First-principles data

Crystal	Symmetry	System	Method	Calculated bandgap [eV]	experimental value
Rb2Sr(SeO4)2	R-3m	-	r²SCAN	4.79	-
LiCoCrF6	P42nm	-	r²SCAN	1.94	-
KRbTe	P4/nmm, #129	-	GGA-PBE	1.80	-
CuBi₂O₂Br₃	P4/nmm, #129	-	HSE	1.84	-
SrAgGe	R32	-	r²SCAN	0.00	-
La₂GeI₂	R3̄m, #166	-	HSE	0.73	-
Na2(ClO4)F	Ima2	-	r²SCAN	6.41	-
MoP₂O₈	C2, #5	-	r²SCANh	4.45	-
InPt	P6₃/mmc, #194	-	r²SCAN	0.00	-
U5N4F	I4/m	no spin	r²SCAN	0.00	-
CaAlSiH	P3m1	-	DD-r²SCANH	0.97	-
Ca₂Sr₈O₉	R3̄m, #166	-	r²SCAN	0.00	-
NaLiF2	R-3m	-	r²SCAN	8.30	-
Rh₇Ti	Fm3̄m, #225	-	GGA-PBE	0.00	-
half-Heusler lithium zinc phosphide	-	-	evGW0	2.10	band gap = 2.04 eV (optical measurement at room temperature)
CaLiH₃	Pnma, #62	-	GW (G0W0@r²SCAN)	5.10	-
rutile-type ytterbium(II) bromide	-	-	r²SCAN	0.99	-
TiPdBa₂O₆	Fm3̄m, #225	-	HSE	2.09	-
schiavinatoite (NbBO₄)	-	-	r²SCAN+rVV10	3.16	-
Ti₃ScN₅	Cm, #8	-	HSE	2.12	-
orthorhombic Sr2Si	Pnma	-	LAK	0.76	-
Bi₂Ba₃K₃Sb	P6̄2m, #189	-	r²SCAN	0.86	-
AlMn₂ThGe	P4/nmm, #129	-	r²SCAN	0.00	-
magnesium indium selenide	P2₁/m, #11	start: r²SCAN	GW (G0W0@r²SCAN)	2.26	-